Calculated properties

| Formula | Space group | System | Functional | Result | lab value |
|---|---|---|---|---|---|
| LaScTa₂O₈ | Cm, monoclinic | ε_[001] = -1.5%, uniaxial | DFT-PBEsol | volume per atom 13.2 Å³ per atom | - |
| 2H-gallium(III) antimonide | - | ε_[112̄0] = +1.2%, uniaxial | DFT-PBEsol | average transverse strain -0.262 % | - |
| FeCoB₂ | I4̄m2, tetragonal | -1.5% biaxial strain parallel to (001) | DFT (LDA) | net magnetic moment μ 0.36 μB/atom | - |
| MoAl | Cmmm, orthorhombic | - | MACE-MPA-0 (machine-learned potential) | volume per atom 15.3 Å³ per atom | - |
| Zr₂Co₂In | P4/mbm, tetragonal | ε_[100] = -1.5%, uniaxial | DFT-PBEsol | c 3.281 angstrom; mass per unit volume 8.434 g/cm^3; average nearest-neighbor distance 2.616 angstrom; smallest first-neighbour distance of zirconium 2.621 angstrom; longest Zr–X distance (X = first-shell neighbor) 2.692 angstrom; average transverse strain 0.553 % | unstrained Zr2Co2In (P4/mbm): a = 7.205, c = 3.316 Å (powder, X-ray diffraction) |
| stannite copper cadmium tin selenide | I4̄2m, tetragonal | - | mBJ | computed lowest direct band-gap energy E_dir 0.272 eV | band gap = 0.96 eV |
| defect chalcopyrite zinc gallium sulfide | - | +2% biaxial strain parallel to (001) | HSE06@PBE | computed lowest direct band-gap energy E_dir 3.306 eV | - |
| manganese metagermanate ilmenite | - | ε_[0001] = -1%, uniaxial | rigid-ion Morse (force field) | strain-induced change in total energy 0.774 meV/atom; σ (uniaxial, tension positive) -2.361 GPa | - |
| ScInSiGeO7 | P1 | +2.4% biaxial strain in the (001) plane, other dimensions held | r²SCAN+D3(BJ)-ATM | computed lowest direct band-gap energy E_dir 3.676 eV | - |
| CrB-type SrSi | Cmcm | - | PET-OMat-S (machine-learned potential) | volume per atom 27.9 Å³ per atom | volume = 27.64 Å³/atom (diffraction) |
| chromium(III) phosphide | P6₃/mmc, hexagonal | - | MACE-MPA-0 (machine-learned potential) | volume per atom 12.4 Å³ per atom | CrP (Pnma): volume = 12.47 Å³/atom (diffraction) |
| gallium orthoborate | R3̄c, rhombohedral | at the lattice parameters of AlBO₃ | DFT-PBEsol | lowest q = 0 optical phonon frequency ν_opt (minus sign if imaginary) 222.3 cm^-1; direction-averaged optical dielectric constant 3.620; long-wavelength index of refraction (isotropic average) 1.903; birefringence Δn (ne − no) -0.095 | - |
| rosiaite-type strontium metaantimonate | - | -3.6% biaxial strain parallel to (0001) | LAK | volume per atom 14.2 Å³ per atom | unstrained SrSb2O6 (P-31m): volume = 14.35 Å³/atom (294 K, diffraction) |
| zinc-blende ZnS | F-43m | - | Stillinger-Weber (force field) | volume per atom 19.7 Å³ per atom | volume = 19.84 Å³/atom (diffraction) |
| orthorhombic tridymite (silicon(IV) oxide) | C222₁, orthorhombic | - | PBE+D3(BJ) | computed VBM–CBM gap 5.64 eV | SiO2 (amorphous): band gap = 8.8 eV (photoconductivity threshold taken as the gap) |
| fluorite strontium dichloride | - | at the lattice parameters of BaCl₂ | GW (G₀W₀@LDA) | computed VBM–CBM gap 7.26 eV | unstrained SrCl2 (Fm-3m): band gap = 7.5 eV |